Simulation summary

formula & symmetry & system & theory & remark & result & experimental value \\
\hline
Si3C & P-4m2 & +1.6% biaxial strain in the (001) plane & GGA-PBEsol & - & volume 14.8 A^3/atom & - \\
PbS2 & Fd-3m & - & LDA & - & calculated energy band gap 0.38 eV & - \\
HfNb3CN3 & Pm-3m & - & BEEF-vdW & - & DOS near E_F (about ±0.2 eV) 0.491 states/eV per atom & - \\
monoclinic Cd3 Te4 Zn1 & Pm & - & GGA-PBEsol & - & θ_D from elastic constants 170.6 K & - \\
trigonal Ba1 Cu2 Se2 & P-3m1 & - & GGA-PBEsol & - & volume 21.8 A^3/atom & Ba1 Cu2 Se2 (Pnma): volume 21.75 Å³/atom (diffraction) \\
L10 AuCu & P4/mmm & -1% uniaxial strain along [110] & EAM (force field) & - & lowest Γ-point phonon frequency excluding acoustic modes (imaginary reported as negative) 133.2 cm⁻¹ & - \\
tetragonal Au1 Ga5 Te8 & P-42m & - & GGA-PBEsol & - & compression modulus 35 GPa & - \\
rhombohedral Cu3 Ga1 Hf2 & R-3m & - & PET-OMat-S (machine-learned potential) & - & shear modulus (VRH average) 57.66 GPa; aggregate Young's modulus Y (VRH) 150.5 GPa; elastic modulus C11 222.1 GPa; elastic modulus C12 82.70 GPa; elastic modulus C13 89.55 GPa; elastic modulus C33 193.5 GPa & - \\
In4Ga3Sb7 & R3m & - & GGA-PBEsol & - & heat of formation -0.07 eV/atom & - \\
rhombohedral As3 Au2 Ba3 Pt1 & R32 & - & HSE03 & without LO-TO splitting & highest-frequency Γ mode without LO–TO splitting 201 cm⁻¹ & - \\
monoclinic Ca2 Cd3 Se4 Te1 & Cm & - & r²SCAN & - & CBM effective mass 0.33 m_e & - \\
monoclinic C1 N3 V4 & P2/m & - & r²SCAN & - & DOS near E_F (about ±0.2 eV) 0.519 states/eV per atom & - \\
tetragonal Nb1 Pt2 Zn1 & P4/mmm & on the lattice of MgNbPt2 & HSE & - & lowest Γ-point phonon frequency excluding acoustic modes (imaginary reported as negative) 82.14 cm⁻¹ & - \\
rhombohedral thallium bismuth telluride & R3m & - & GGA-PBEsol & - & lowest Γ-point phonon frequency excluding acoustic modes (imaginary reported as negative) 44.86 cm⁻¹; mean κ_lat (T = 300 K) 0.784 W m⁻¹ K⁻¹; lattice thermal conductivity κ_⊥ (normal to c) at 300 K 0.774 W m⁻¹ K⁻¹; average lattice thermal conductivity of the isotopically pure crystal at 300 K 0.785 W m⁻¹ K⁻¹ & - \\
tetragonal Al2 Cu2 Hf2 Ni1 Rh1 & P-4m2 & - & GGA-PBEsol & - & electron-phonon resistivity at 300 K 52.3 uOhm cm & - \\
LiTl4Br3I2 & C2/m & - & GGA-PBEsol & - & heat of formation -0.94 eV/atom & - \\
TaAs & I41md & at 8 GPa & GGA-PBEsol & - & lattice parameter along the a axis 3.399 Å; unit-cell parameter c 11.38 Å; ρ 12.93 g/cc; average nearest-neighbour interatomic distance 2.564 Å; distance from tantalum to the closest atom in its first coordination shell 2.564 Å; maximum first-shell bond length around tantalum 2.575 Å & TaAs (NbAs type, I41md) at ambient pressure: a = 3.437, c = 11.656 Å \\
MgHg3S4 & P3m1 & - & vdW-DF-cx & - & heat of formation -0.75 eV/atom & - \\
monoclinic C3 Lu2 N6 & C2/m & - & GGA-PBEsol & doubtful & hole effective mass (harmonic mean over directions) 1.326 m_e & - \\
CdZn4STe4 & I-4 & - & GGA-PBEsol & - & lowest Γ-point phonon frequency excluding acoustic modes (imaginary reported as negative) 55.67 cm⁻¹ & - \\
orthorhombic Al1 Mo1 O4 & Cmmm & on the lattice of MoInO4 & LDA & - & magnetic moment 0.15 μB per atom & - \\
GeSi11 & P-4m2 & - & GGA-PBEsol & - & heat of formation 0.00 eV/atom & - \\
tetragonal Br4 Cr1 Rb2 & I4/mmm & - & HSE & - & heat of formation -1.62 eV/atom & - \\
VTiCN & R3m & at 2.5 GPa & HSE & - & volume 9.0 A^3/atom & - \\
tetragonal Ag1 Na2 Nb1 O4 & I-42m & - & HSE & - & volume 16.1 A^3/atom & - \\
monoclinic Li2 Se1 Sn1 Sr1 Te3 & Cm & - & r2SCAN+D3(BJ)-ATM & - & hole effective mass (harmonic mean over directions) 0.602 m_e & - \\
Nowotny–Juza lithium zinc phosphide & - & - & HSE06@PBE & - & calculated minimum direct band gap 2.624 eV & - \\
trigonal Al1 As2 Ga3 P2 & P3m1 & +2.4% uniaxial strain along [1-100], other dimensions held & MACE-MPA-0 (machine-learned potential) & - & strain-induced change in total energy 5.123 meV/atom; uniaxial stress (tension positive) 3.026 GPa & - \\
hexagonal Cu1 K1 Te1 & P63/mmc & - & PET-OMat-S+D3(BJ) (machine-learned potential) & - & heat of formation -0.53 eV/atom & - \\
SnPtGe & F-43m & - & r²SCAN & - & heat of formation -0.33 eV/atom & - \\
orthorhombic Cl5 Cs2 I1 Sn2 & Amm2 & - & SevenNet-l3i5 (machine-learned potential) & - & heat of formation -1.42 eV/atom & - \\
BaPdTe & F-43m & - & LAK & - & volume 32.6 A^3/atom & - \\